Compound & Space group & Case & Method & Remark & Result & experiment \\
\hline
cubic Fe$_3$Se$_4$ & Fd-3m & - & HSE12 & not the ground state & magnetic moment per atom 1.1 μB/atom & Fe3Se4 (C2/m): saturation moment per atom = 0.1286 μB (powder, experimental value quoted from Lambert-Andron 1969) \\
In3GaAs3Sb & Pm & -0.75% uniaxial strain along [001] & HISS+SOC & - & calculated minimum direct band gap 0.244 eV; E$_{strain}$ 0.543 meV per atom; σ (uniaxial, tension positive) -0.890 GPa & - \\
hexagonal KCuS & P-6m2 & - & DFT (LDA) & - & softest optical mode frequency at q = 0 (negative if unstable) 121.8 cm⁻¹ & - \\
hexagonal SiSn & P-6m2 & +1% (0001) biaxial strain & M06-SX & - & calculated minimum direct band gap 0.554 eV & - \\
monoclinic CsHSe & P2$_1$/m & - & DFT (LDA) & - & calculated minimum direct band gap 2.342 eV & - \\
Ir3ZnGa2 & P4/mmm & - & DFT (r2SCAN) & - & length of lattice vector a 3.013 angstrom; lattice constant c 9.045 angstrom; crystal density 15.80 g/cm3; average nearest-neighbor distance 2.590 angstrom & - \\
wurtzite ZnO & P63mc & +1% uniaxial strain along [1-100] & hybrid DFT (HSE06) & - & calculated bandgap energy 2.3 eV & unstrained ZnO (P63mc): band gap = 3.37 eV (300 K) \\
rhombohedral BaIr$_2$Ni & R3m & - & DFT (r2SCAN) & - & cell volume per atom 23 Å³ per atom & - \\
monoclinic MgZn$_2$CdS$_2$Se$_2$ & Pm & - & r2SCAN50+SOC & - & cell volume per atom 23 Å³ per atom & - \\
L12 NbIr$_3$ & - & - & SevenNet-l3i5 (machine-learned potential) & - & cell volume per atom 15 Å³ per atom & volume = 14.75 Å³/atom (diffraction) \\
cubic NbMnFeSn & F-43m & - & PET-OMat-S (machine-learned potential) & without LO-TO splitting & highest-frequency Γ mode without LO–TO splitting 252 cm⁻¹ & - \\
Rb2AuBr & R-3m & - & DFT (PBEsol) & - & electron effective mass 0.38 m₀ & - \\
FePtNi2N & P4/mmm & - & DFT (r2SCAN) & not the ground state; doubtful & cell volume per atom 11 Å³ per atom & - \\
monoclinic Cd$_4$Pb$_2$Se$_3$STe$_2$ & C2 & - & optPBE-vdW & - & electron effective mass 0.33 m₀ & - \\
tetragonal Cs$_2$SnCl$_4$I$_2$ & I4/mmm & - & rVV10 & doubtful: it includes the strain energy of another functional's geometry & ΔH$_f$ -1.6 eV atom⁻¹ & - \\
trigonal Sn$_2$Ge$_9$Pb & P3m1 & - & DFT (r2SCAN) & - & cell volume per atom 26 Å³ per atom & - \\
monoclinic LiLaCoCu & C2 & - & PBEsol+DMFT & - & maximum long-time d-shell magnetic moment in the paramagnetic phase 0.240 μB; maximum equal-time d-shell moment 1.422 μB; quasiparticle mass enhancement factor m*/m$_b$ 1.345 & - \\
trigonal Ti$_6$O & P-31m & uniaxial strain ∥ [11-20]: -1% & DFT (r2SCAN) & - & mean lateral strain ε$_{lat}$ 0.314 % & - \\
tetragonal CdZn$_3$O$_4$ & P-4m2 & - & DFT (PBEsol) & - & ΔH$_f$ -1.4 eV atom⁻¹ & - \\
orthorhombic Ti$_2$NbCN$_2$ & Imm2 & - & PET-OMAD-S (machine-learned potential) & without LO-TO splitting & highest-frequency Γ mode without LO–TO splitting 684 cm⁻¹ & - \\
orthorhombic SnGeSiN$_4$ & Imma & - & DFT (PBEsol) & - & electron effective mass 0.33 m₀ & - \\
rock-salt GaTe & Fm-3m & - & DFT (r2SCAN) & - & bulk modulus K 54 GPa & GaTe (C2/m): bulk modulus = 36.1 GPa (high-pressure diffraction) \\
akimotoite (MgSiO3) & R-3 & +4.5% uniaxial strain along [0001] & HSE06+BSE & - & refractive index n at 589 nm with electron-hole interaction 1.780 & unstrained MgSiO3 (enstatite (orthorhombic)): refractive index = 1.65 (at 589 nm, single value) \\
tetragonal AgCuTl$_2$S$_4$ & I-4 & - & DFT (LDA) & doubtful: it includes the strain energy of another functional's geometry & ΔH$_f$ -0.3 eV atom⁻¹ & - \\
rhombohedral CsLaSe$_2$ & R-3m & - & r2SCAN-L & - & cell volume per atom 36 Å³ per atom & - \\
trigonal Nb$_2$W$_3$Ta$_4$ & P-3m1 & - & SevenNet-0 (machine-learned potential) & without LO-TO splitting & highest-frequency Γ mode without LO–TO splitting 170 cm⁻¹ & - \\
Sn2Cd2ZnTe5 & R3m & - & HISS+SOC & - & calculated bandgap energy 0.9 eV & - \\
monoclinic Rb$_2$AgTlI$_4$ & P2/m & - & hybrid DFT (HSE06) & - & calculated minimum direct band gap 4.001 eV & - \\
Ag2PbSnCl6 & R3 & - & hybrid DFT (HSE06) & - & calculated bandgap energy 4.0 eV & - \\
In3GaTeSe2S & Cm & - & rVV10 & - & cell volume per atom 30 Å³ per atom & - \\
Ag3NbS2TeSe & Cm & +1% biaxial strain in the (001) plane & HISS & - & calculated minimum direct band gap 2.769 eV & - \\
rhombohedral MoPd$_3$Se$_8$ & R-3 & - & DFT (PBEsol) & - & ΔH$_f$ -0.3 eV atom⁻¹ & - \\